Calculated properties

Rh3 Ti2 Y1 (P4/mmm) | GGA-PBEsol | Poisson's ratio (Hill average): 0.350 | longitudinal speed of sound in a polycrystal: 5.232 km/s | transverse speed of sound in a polycrystal: 2.513 km/s | elastic Debye temperature: 333.2 K
rock-salt YSb (Fm-3m) | PET-OMAD-S (machine-learned potential) | Poisson's ratio (Hill average): 0.279 | longitudinal speed of sound in a polycrystal: 4.335 km/s | transverse speed of sound in a polycrystal: 2.401 km/s | elastic Debye temperature: 260.4 K
Ag3 Te4 V1 (P-43m) | PET-OMAD-S (machine-learned potential) | Poisson's ratio (Hill average): 0.362 | longitudinal speed of sound in a polycrystal: 1.850 km/s | transverse speed of sound in a polycrystal: 0.861 km/s | elastic Debye temperature: 90.94 K
Sn1 V6 W1 (Pm-3) | GGA-PBEsol | Poisson's ratio (Hill average): 0.312 | longitudinal speed of sound in a polycrystal: 5.919 km/s | transverse speed of sound in a polycrystal: 3.093 km/s | elastic Debye temperature: 425.1 K
Ba1 K1 P1 (F-43m) | HSE | Poisson's ratio (Hill average): 0.290 | longitudinal speed of sound in a polycrystal: 3.770 km/s | transverse speed of sound in a polycrystal: 2.049 km/s | elastic Debye temperature: 204.2 K
C1 Mg1 Ti3 (Pm-3m) | LDA | Poisson's ratio (Hill average): 0.211 | longitudinal speed of sound in a polycrystal: 8.431 km/s | transverse speed of sound in a polycrystal: 5.102 km/s | elastic Debye temperature: 686.5 K
Cd1 In1 Sc1 Se3 (Cmcm) | r²SCAN | Poisson's ratio (Hill average): 0.254 | longitudinal speed of sound in a polycrystal: 2.805 km/s | transverse speed of sound in a polycrystal: 1.611 km/s | elastic Debye temperature: 178.8 K
antifluorite Mg2Ge (Fm-3m) | r²SCAN | Poisson's ratio (Hill average): 0.158 | longitudinal speed of sound in a polycrystal: 6.272 km/s | transverse speed of sound in a polycrystal: 3.996 km/s | elastic Debye temperature: 471.1 K; vs lab value: Debye temperature 492 K (single crystal, from elastic constants)
Cu1 Mo1 Rh1 (Imm2) | GGA-PBEsol | Poisson's ratio (Hill average): 0.312 | longitudinal speed of sound in a polycrystal: 6.109 km/s | transverse speed of sound in a polycrystal: 3.194 km/s | elastic Debye temperature: 448.2 K
As1 Nb1 Os1 (F-43m) | GAM | Poisson's ratio (Hill average): 0.330 | longitudinal speed of sound in a polycrystal: 4.965 km/s | transverse speed of sound in a polycrystal: 2.504 km/s | elastic Debye temperature: 320.4 K
Ti6GaSi (Pm-3) | GGA-PBEsol | Poisson's ratio (Hill average): 0.295 | longitudinal speed of sound in a polycrystal: 6.456 km/s | transverse speed of sound in a polycrystal: 3.479 km/s | elastic Debye temperature: 465.0 K
Co1 Ru1 Sc1 Zr1 (F-43m) | HSE | Poisson's ratio (Hill average): 0.263 | longitudinal speed of sound in a polycrystal: 6.136 km/s | transverse speed of sound in a polycrystal: 3.480 km/s | elastic Debye temperature: 456.2 K
A15 Mo₃Ge | GGA-PBEsol | Poisson's ratio (Hill average): 0.284 | longitudinal speed of sound in a polycrystal: 6.526 km/s | transverse speed of sound in a polycrystal: 3.582 km/s | elastic Debye temperature: 485.0 K; vs lab value: Debye temperature 510 K (polycrystal, calorimetric, low-temperature specific heat)
B2 RuAl (Pm-3m) | r²SCAN | Poisson's ratio (Hill average): 0.277 | longitudinal speed of sound in a polycrystal: 6.876 km/s | transverse speed of sound in a polycrystal: 3.819 km/s | elastic Debye temperature: 534.9 K; vs lab value: Poisson's ratio 0.28 (polycrystal, experimental column of Table 8)
K2HgSe (Fm-3m) | vdW-DF | Poisson's ratio (Hill average): 0.311 | longitudinal speed of sound in a polycrystal: 2.991 km/s | transverse speed of sound in a polycrystal: 1.565 km/s | elastic Debye temperature: 163.3 K
N1 V2 W1 (C2/m) | GGA-PBEsol | Poisson's ratio (Hill average): 0.313 | longitudinal speed of sound in a polycrystal: 6.413 km/s | transverse speed of sound in a polycrystal: 3.344 km/s | elastic Debye temperature: 492.2 K
Ba1 Si1 Sr1 (F-43m) | r²SCAN | Poisson's ratio (Hill average): 0.274 | longitudinal speed of sound in a polycrystal: 3.602 km/s | transverse speed of sound in a polycrystal: 2.011 km/s | elastic Debye temperature: 194.7 K
Ga2SnPbSe2 (R3m) | rVV10 | Poisson's ratio (Hill average): 0.319
C1 Mg1 Y3 (Pm-3m) | LDA | Poisson's ratio (Hill average): 0.257 | longitudinal speed of sound in a polycrystal: 5.492 km/s | transverse speed of sound in a polycrystal: 3.141 km/s | elastic Debye temperature: 364.2 K
Co5 In3 (Im-3m) | MACE-MPA-0 (machine-learned potential) | Poisson's ratio (Hill average): 0.316 | longitudinal speed of sound in a polycrystal: 4.866 km/s | transverse speed of sound in a polycrystal: 2.527 km/s | elastic Debye temperature: 346.8 K
LaRu (Pm-3m) | rev-vdW-DF2 | Poisson's ratio (Hill average): 0.389 | longitudinal speed of sound in a polycrystal: 3.828 km/s | transverse speed of sound in a polycrystal: 1.630 km/s | elastic Debye temperature: 195.6 K
Cl6 Ge1 Sr1 (Fm-3m) | BEEF-vdW | Poisson's ratio (Hill average): 0.336
As1 Cs1 N2 (Fd-3m) | LDA | Poisson's ratio (Hill average): 0.258 | longitudinal speed of sound in a polycrystal: 6.215 km/s | transverse speed of sound in a polycrystal: 3.550 km/s | elastic Debye temperature: 461.3 K
Co3 Ni2 Pd1 Pt6 (P-1) | GGA-PBEsol | Poisson's ratio (Hill average): 0.307 | longitudinal speed of sound in a polycrystal: 4.966 km/s | transverse speed of sound in a polycrystal: 2.619 km/s | elastic Debye temperature: 367.3 K